CuPt-ordered InAlP2 [R3m], S substituting for P (next to 3 Al and 1 In), 1 in 14
functional: MACE-MPA-0 (machine-learned potential)
substitutional energy: -0.37 eV

HfSnO4 [Cmmm], (010) surface, 13.6 Å film
functional: DFT (PBE)
remark: doubtful: it includes the strain energy of another functional's geometry
E_surf: 1.04 J/m2

Ga2Al3P4As [Cm], Zn_Al defect (site 2 of 3), 1 out of 9
functional: SevenNet-0 (machine-learned potential)
substitutional energy: 0.89 eV

TaPbSeS [P31m]
functional: DFT (PBE)
mean atomic volume: 23.6 Å³/atom

ordered Hg0.5Mg0.5Te [R3m]
functional: DFT (PBEsol)
calculated bandgap energy: 0.25 eV

GeAsSe [Pnna], sheet, 3 layers
functional: PET-OMAD-S+D3(BJ) (machine-learned potential)
cleavage energy: 0.59 J/m2

CaCuP [P6_3/mmc], Zn_Cu defect, 1 out of 8
functional: DFT (PBE)
a-axis lattice constant: 4.030 Å
length of lattice vector c: 8.062 Å
average distance from the impurity site to the 3 nearest atoms: 2.361 Å
change in average atomic volume: 1.131 %

SnPt2S2Se4, nanosheet
functional: DFT (PBEsol)
ionization potential (IP): 5.96 eV

rhombohedral Bi [R-3m], (0001)-oriented surface, film thickness 3.9 Å
functional: PBEsol+SOC
E_vac − E_CBM: 3.96 eV

RbK2B2Ta3O12 [Amm2]
functional: DFT (PBEsol)
remark: doubtful
hole effective mass mh* harmonically averaged over directions: 3.069 m_e

ordered MnS0.5Se0.5 [P3m1], (11-20)-oriented surface, film thickness 4.0 Å
functional: DFT (PBEsol)
remark: not the ground state
calculated bandgap energy: 0.27 eV

Ag5Pb2O6 [P-31m]
functional: DFT (PBE)
a-axis lattice constant: 6.056 Å
length of lattice vector c: 6.502 Å
expt.: a = 5.932, c = 6.41 Å (hexagonal layered, Kagome silver layers, powder, diffraction)

ordered CdSe0.2Te0.8 [Cm], neutral Te_i defect, 30-site supercell, all Δμ = 0 relative to the elemental phases
functional: MACE-MPA-0 (machine-learned potential)
E_form: 1.27 eV

Bi2ScSbSe2Te4 [Pm], nanosheet, 2 layers thick
functional: DFT-LDA
calculated lowest direct bandgap: 0.920 eV

ordered Ge0.25Si0.75 [C2/m]
functional: DFT (PBEsol)
Hill shear modulus: 59.04 GPa
E_Hill: 144.6 GPa
Poisson's ratio νH in the Hill approximation: 0.225
Vickers hardness (empirical model): 8.915 GPa
polycrystalline P-wave velocity: 7.261 km s⁻¹
polycrystalline transverse sound velocity: 4.325 km s⁻¹

RhIr3O8 [Cmmm], neutral Rh-on-Ir antisite (site 1 of 2), 24-atom cell
functional: RPBE
DOS within ~0.4 eV of EF: 0.477 states/eV per atom